Experiment gives Ge3N4 (phase not stated) a formation enthalpy of -61.9 kJ/mol (298 K). B3LYP gives beta-germanium nitride an enthalpy of formation of 0.03 eV/atom.
Experiment gives NaBiO3 (R-3) a volume of 14.31 Å³/atom (diffraction). rVV10 predicts that ilmenite sodium bismuthate (space group R-3) has a V/N of 14.8 Å³/atom.
PBEsol predicts that Pb3B3O10N (space group Pnma) has a calculated direct gap Eg^dir of 3.05 eV.
In the lab, ZnGdCsTe3 (Cmcm) shows a volume of 35.98 Å³/atom (153 K, diffraction). PBE predicts that ZnGdCsTe3 (space group Cmcm) has a V/N of 38.2 Å³/atom.